{"compound": "Cl6Cs2InLi", "space_group": "#164", "method": "DD-r²SCANH+SOC", "calculated E_gap [eV]": 7.2}
{"compound": "powellite (calcium molybdate)", "system": "+3% uniaxial strain along [110], other dimensions held", "method": "MGGAC", "calculated E_gap [eV]": 4.1, "measured": "unstrained CaMoO4 (I41/a): band gap = 4.76 eV (single crystal, optical absorption edge)"}
{"compound": "N3Nb2Ti", "space_group": "#194", "method": "DFT-PBEsol", "calculated E_gap [eV]": 0.0}
{"compound": "AgSr2Te4Y", "space_group": "#10", "method": "r²SCAN+SOC", "calculated E_gap [eV]": 0.7}
{"compound": "Cl6Cu2InTl", "space_group": "#148", "system": "at 2 GPa", "method": "DFT-HSE06", "calculated E_gap [eV]": 3.1}
{"compound": "Au2HfPt", "space_group": "#123", "method": "DFT-r2SCAN", "calculated E_gap [eV]": 0.0}
{"compound": "ordered MgSe0.5Te0.5", "space_group": "#122", "method": "DFT-HSE06", "calculated E_gap [eV]": 3.2}
{"compound": "Br2CdCl2K2", "space_group": "#12", "method": "DFT-HSE06", "calculated E_gap [eV]": 4.5}
{"compound": "AsCdISr", "space_group": "#166", "method": "HSE06+D3(BJ)", "calculated E_gap [eV]": 1.6}
{"compound": "Cd2SSeTe2Zn2", "space_group": "#42", "method": "PBEsol+D3(BJ)+U", "calculated E_gap [eV]": 0.7}
{"compound": "AlCu4GaS6", "space_group": "#8", "system": "+2.4% biaxial strain in the (001) plane, other dimensions held", "method": "HISS", "calculated E_gap [eV]": 0.0}
{"compound": "AgLiO4Sr2", "space_group": "#123", "system": "-1.5% uniaxial strain along [001]", "method": "DFT-HSE06", "calculated E_gap [eV]": 2.3}
{"compound": "Cu2S3SeSiSr", "space_group": "#1", "system": "+1.6% biaxial strain in the (001) plane, other dimensions held", "method": "DFT-HSE06", "calculated E_gap [eV]": 2.7}
{"compound": "La3Tl3Se2STe3", "space_group": "Cm", "method": "optB88-vdW", "calculated E_gap [eV]": 1.5}
{"compound": "CdPb3Se4Sn2Te2", "space_group": "#5", "method": "DFT-PBEsol", "remark": "doubtful: it relaxed to a cell whose proportions differ from the given one's by over 8%", "calculated E_gap [eV]": 0.0}
{"compound": "CsNaO2Zn", "space_group": "#15", "method": "DFT-HSE06", "calculated E_gap [eV]": 3.8}